Compound & Space group & System & Functional & Remark & Result & measured \\
\hline
MnS2 & P-1 & isolated sheet, 1 layer & r2SCAN+rVV10 & - & EA 5.30 eV & - \\
Ag5CuSn2 & Pm & Pb-on-Sn substitution (site 1 of 2), 25% Pb & DFT-r2SCAN & - & lattice parameter a 5.133 Å; cell length b 4.724 Å; lattice parameter c 6.062 Å; mean distance between the dopant and its 12 nearest neighbours 3.015 Å; relative variation of the volume per atom 1.647 % & - \\
ordered In0.75Ga0.25Se0.75S0.25 & P3m1 & Cd-on-In substitution (site 1 of 3), under +3% of biaxial strain in the (0001) plane (on the ordered crystal's own axes), 1 in 12 & PBE+D3(BJ) & - & ΔE_sub 0.79 eV & - \\
InGaAlN3 & Cm & Zr substituting for In (site 2 of 2), 1 in 6 & DFT-PBE & - & lattice parameter a 12.27 Å; cell length b 3.297 Å; lattice parameter c 7.888 Å; mean distance between the dopant and its 4 nearest neighbours 2.069 Å; relative variation of the volume per atom 0.793 % & - \\
BaGa5 & P6/mmm & - & AM05 & doubtful & density of states within about 0.4 eV of the Fermi energy 0.451 states/eV per atom & - \\
InBr & Cmcm & - & DFT-HSE06 & - & calculated Eg^dir 1.526 eV & smallest direct gap = 2.33 eV (2 K, polarised reflection) \\
GaAlNP & P3m1 & neutral Ga vacancy, 36-atom cell & DFT-PBE & - & average outward relaxation of the first-neighbor shell around the defect 0.270 Å; largest displacement of a host atom 0.453 Å & - \\
Fe2CoNi & Pmmm & (110) facet, 4.0 Å film & DFT-r2SCAN & doubtful: it includes the strain energy of another functional's geometry & γ_surf 2.11 J/m^2 & - \\
IrSbS & Pmn21 & - & SCAN & - & directional harmonic mean hole mass ⟨1/mh*⟩⁻¹ 0.455 m₀ & - \\
ordered Zr0.25Hf0.5Ti0.25O2 & P-1 & - & DFT-HSE06 & doubtful: it includes the strain energy of another functional's geometry & ΔE_mix vs. C2/m ZrTi3O8 and C2/m ZrHf3O8 13.08 meV per atom & - \\
hexagonal La2O3 & P-3m1 & (0001) surface, 6.0 Å film & DFT-PBEsol & - & ionization potential 5.63 eV & - \\
CsAlS2 & C2/c & - & SCAN & - & electron band mass 0.34 m₀ & - \\
rock-salt ScN & - & (001) facet, 8.9 Å film & DFT-r2SCAN & - & EA 3.24 eV & - \\
Ge9Sn2C & Cm & - & SevenNet-l3i5 (machine-learned potential) & - & modulus of rigidity (Hill average) 21.08 GPa; VRH Young's modulus 57.01 GPa; highest zone-center phonon frequency of the computed cell 514.4 cm^-1 & - \\
chalcopyrite BeSnP2 & - & (110) facet, 9.5 Å film & DFT-PBEsol & - & average nearest-neighbor distance ⟨dNN⟩ 2.232 Å; geometric slab thickness excluding atomic radii 8.139 Å; shortest nearest-neighbor distance 2.114 Å & - \\
CrSBr & - & sheet & DFT-PBEsol & - & largest on-site spin moment 2.920 Bohr magnetons & - \\
TiSnSe4 & P2/m & - & PBE+D3(BJ) & - & mean interlayer spacing ⟨d⟩ 5.842 Å & - \\
SnGeSSe3 & Cm & - & HSE06@PBE & - & calculated Eg 0.71 eV & - \\
W3S3TeSe2 & Cm & - & HSE06@PBE & - & calculated Eg 1.18 eV & - \\
wurtzite InP & - & (10-10) facet, 7.1 Å film & HSE06@PBE & - & ionization potential 5.52 eV & InP (F-43m): ionisation energy = 5.7 eV (sum of gap and electron affinity) \\
ordered InTe0.5Se0.5 & Cm & isolated sheet, 1 layer & r2SCAN+D3(BJ) & - & EA 4.07 eV & - \\
NiSi2 & Fm-3m & (111) facet, 9.4 Å film & DFT-r2SCAN & - & density of states within about 0.2 eV of the Fermi energy 0.320 states/eV per atom & - \\
NiAs-type PtBi & - & (11-20) facet, 6.5 Å film & DFT-PBE & doubtful & density of states within about 0.2 eV of the Fermi energy 0.536 states/eV per atom & - \\
BaSrPt2As2 & P-3m1 & neutral Ba-on-Sr antisite, 24-atom cell, from the pure elements & DFT (LDA) & doubtful: it includes the strain energy of another functional's geometry & E_f 0.08 eV & - \\
CrSi & P213 & (001) surface, 9.1 Å film & DFT-PBEsol & doubtful & average nearest-neighbor distance ⟨dNN⟩ 2.307 Å; geometric slab thickness excluding atomic radii 7.696 Å; shortest nearest-neighbor distance 2.219 Å & - \\
Sc2Ge2Te5 & P-3m1 & Al-on-Ge substitution, 1 in 8 & rVV10 & - & ΔE_sub -0.05 eV & - \\
WN & P63mc & (10-10) facet, 7.5 Å film & DFT-PBE & doubtful: it includes the strain energy of another functional's geometry & γ_surf 1.31 J/m^2 & - \\
MnPtSeS3 & - & isolated sheet & MACE-MPA-0 (machine-learned potential) & - & formation energy from the elements -0.41 eV per atom & - \\
ordered In0.5Ga0.5P0.25Sb0.25As0.5 & C2 & - & revPBE+D3(BJ) & - & calculated Eg 0.00 eV & - \\
Fe9CoPt2 & P2/m & - & DFT-PBEsol & - & density of states within about 0.4 eV of the Fermi energy 0.824 states/eV per atom; DOS spin polarization near EF -39.29 %; largest on-site spin moment 2.745 Bohr magnetons & - \\
pyrite-type PdSb2 & - & (111) facet, 7.5 Å film & PET-OMat-S (machine-learned potential) & - & γ_surf 0.74 J/m^2 & - \\
Li3GaAl2O6 & C2/m & Cd-on-Al substitution, 1 in 6 & DFT-PBEsol & - & lattice parameter a 9.743 Å; cell length b 2.890 Å; lattice parameter c 8.242 Å; mean distance between the dopant and its 6 nearest neighbours 2.164 Å; relative variation of the volume per atom 4.407 % & - \\